{"compound": "In4AlP3Sb2", "space_group": "Imm2", "method": "GGA-PBEsol", "lowest zone-centre optic mode frequency (negative when imaginary) [1/cm]": 30.90}
{"compound": "phenanthrene (C14H10)", "method": "HSEsol", "calculated smallest direct gap [eV]": 3.546}
{"compound": "AuCrS2", "space_group": "P2/c", "method": "GGA-PBEsol", "remark": "not the ground state", "Debye temperature (elastic) [K]": 275.0}
{"compound": "Y-Ti-Ir compound YTi2Ir2", "space_group": "No. 139", "method": "GGA-PBEsol", "average volume per atom [Å³ per atom]": 18.8}
{"compound": "ordered Sb2S1.5Se1.5", "system": "freestanding sheet, both in-plane lattice constants changed by +2%", "method": "r2SCAN meta-GGA", "CBM effective mass [m0]": 0.21}
{"compound": "Lu2C2N4O", "space_group": "No. 15", "method": "GGA-PBEsol", "average volume per atom [Å³ per atom]": 11.0}
{"compound": "PtMoO4", "space_group": "P2/c", "method": "r2SCAN meta-GGA", "ΔHf [eV/atom]": -1.36}
{"compound": "vanadium selenide V5Se4", "space_group": "No. 87", "system": "(001)-plane biaxial strain: +2.25%, cell clamped out of plane", "method": "r2SCAN meta-GGA", "avg. NN distance rNN [Å]": 2.535, "shortest bond length from V to its first coordination sphere [Å]": 2.517, "first-shell V bond distance (max.) [Å]": 2.692}
{"compound": "potassium ruthenium oxide KRuO3", "space_group": "No. 14", "system": "under biaxial strain of -0.5% in the (001) plane", "method": "B1WC", "maximum spin magnetic moment on a single atom [μB]": 0.631}
{"compound": "Mn2AlB2 MAB phase", "system": "uniaxial [001] strain of -2%", "method": "HISS", "remark": "doubtful: the run may have ended in a false, metastable or unconverged electronic or spin state", "magnetic moment [μB/atom]": 0.32}
{"compound": "TaW2Ag", "space_group": "Fm-3m", "method": "GGA-PBEsol", "remark": "doubtful: the cell is unstable against strain in DFT", "elastic tensor component C11 [GPa]": 206.1, "elastic tensor component C12 [GPa]": 252.5, "elastic tensor component C44 [GPa]": 91.48}
{"compound": "Pt-Cd compound PtCd7", "space_group": "No. 225", "method": "optB88-vdW", "near-Fermi-level density of states (DOS, window half-width ≈ 0.2 eV) [states/eV per atom]": 0.313}
{"compound": "C4H24Cl2N8NiO8S4", "space_group": "No. 2", "method": "PBEsol+SOC", "magnetic moment [μB/atom]": 0.04}
{"compound": "hafnium vanadium tungsten oxide HfV2WO10", "space_group": "No. 75", "method": "mTASK", "remark": "doubtful: the cell's symmetry or starting geometry may have kept it from a lower structure", "E_onset (α = 10 μm⁻¹) [eV]": 3.878}
{"compound": "Co3Mn", "space_group": "P-6m2", "system": "on the lattice of Co3Pt", "method": "r²SCAN+rVV10", "near-Fermi-level density of states (DOS, window half-width ≈ 0.2 eV) [states/eV per atom]": 0.911, "average electron speed at the Fermi level [10⁵ m/s]": 2.730, "spin polarisation near the Fermi level [%]": -68.18, "maximum spin magnetic moment on a single atom [μB]": 3.578, "experiment": "unstrained Co0.75Mn0.25 (alloy, Fm-3m): ordered moment 0.6 μB (for Co, average moment)"}
{"compound": "β-Al2TiO5", "space_group": "No. 63", "system": "under biaxial strain of -1.2% in the (001) plane", "method": "GGA-PBEsol", "calculated band gap Eg [eV]": 3.04}